Calculations on a sheet of MnI2 [P-3m1] (2-layer-thick film) with WC (remark: not the ground state) yield a computed band-gap energy of 1.0 eV. Experiment gives MnI2 (P-3m1) a band gap of 4.4 eV (film, 1 layer, scanning tunnelling microscopy and spectroscopy). With HSE06, we obtain for Tl4Ga4Se2TeS5 [Pm] a computed band-gap energy of 1.0 eV. Calculations on O3-type NaCrS2 with LAK yield a computed band-gap energy of 1.9 eV. Calculations on Ga2BAs3 [P3m1] with PBEsol (remark: doubtful: the gap is so narrow that the bands may be crossed or inverted) yield a computed band-gap energy of 0.1 eV. Calculations on the (001) surface plane of ordered InP0.5As0.5 [P213] (7.4 Å thick layer) with HSE06 (remark: doubtful: the cells may differ in a second way, such as a distortion that only some of them made, so their differences needn't come from the stated change) yield a computed band-gap energy of 2.0 eV. Calculations on the (100) surface of monoclinic AlNbO4 [C2/m] (11.6 Å film) with r2SCAN yield a computed band-gap energy of 3.8 eV. Calculations on the (311) surface plane of Ni [Fm-3m] (9.5 Å thick layer) with LDA yield a computed band-gap energy of 0.0 eV. Experimentally, bulk Ni (Fm-3m) has a band gap of 0 eV (a metal, no gap). Calculations on the (110) surface of HfZrC2 [P4/mmm] (4.6 Å film) with LDA yield a computed band-gap energy of 0.0 eV. Calculations on RuCo2 [P-3m1] with vdW-DF-C09 yield a computed band-gap energy of 0.0 eV. Calculations on the (11-20) surface plane of α-GeTe [R3m] (8.4 Å thick layer) with HSE06 yield a computed band-gap energy of 1.2 eV. Experiment gives bulk GeTe (R3m) an optical gap of 0.5 eV. With WC, we obtain for KLiBiNbO6 [R3] a computed band-gap energy of 0.8 eV. Calculations on the (010) surface plane of TiSiO4 [Cmmm] (15.9 Å thick layer) with HSE06 yield a computed band-gap energy of 2.4 eV. With PBEsol, we obtain for Ti3CoPd2Ge3 [Amm2] a computed band-gap energy of 0.0 eV. Calculations on InGaAlBSb4 [Cm] with LDA yield a computed band-gap energy of 0.0 eV. Calculations on PdSeS [Pca21] with optB86b-vdW yield a computed band-gap energy of 0.0 eV. Experiment gives PdSeS (PdS2 type) a band gap of 0.65 eV. Calculations on a sheet of C [R-3m] (5 layers) with LDA (VWN) yield a computed band-gap energy of 0.0 eV. As measured, C (graphene) has a band gap of 0.5 eV (monolayer, film, epitaxial layer periodically bonded to SiC substrate, grown at 1360 C; not free-standing graphene, angle-resolved photoemission). With PBE, we obtain for a (110) film of WGeSi (thickness: approx. 14 Å) a computed band-gap energy of 0.0 eV. Calculations on the (11-20) surface plane of ordered HgSe0.5Te0.5 [P3m1] (8.9 Å thick layer) with PBE+D3(BJ) yield a computed band-gap energy of 1.0 eV. Calculations on Sb2SeTe2 [R3m] with PBE+D3 yield a computed band-gap energy of 0.2 eV. Measurements on Sb2SeTe2 (R-3m) find a band gap of 0.34 eV (296 K, optical transmission). With LDA, we obtain for the (100) surface plane of NaFeAs [P4/nmm] (7.7 Å thick layer) (remark: doubtful) a computed band-gap energy of 0.0 eV. With PBE, we obtain for the (11-20) surface plane of InAlS3 [R3c] (6.3 Å thick layer) a computed band-gap energy of 1.2 eV. With HSE06@PBE, we obtain for a sheet of ε-GaSe (2-layer-thick film) a computed band-gap energy of 2.2 eV. Experimentally, GaSe (single tetralayer (Se-Ga-Ga-Se), P-6m2) has an optical gap of 3.3 eV (monolayer, cathodoluminescence). With HSE06@PBE, we obtain for the (11-20) surface plane of Li2TaNbO6 [R-3] (10.4 Å thick layer) (remark: doubtful: the cells may differ in a second way, such as a distortion that only some of them made, so their differences needn't come from the stated change) a computed band-gap energy of 5.1 eV. Calculations on In2AlGaO6 [R3] with MS2 yield a computed band-gap energy of 2.3 eV.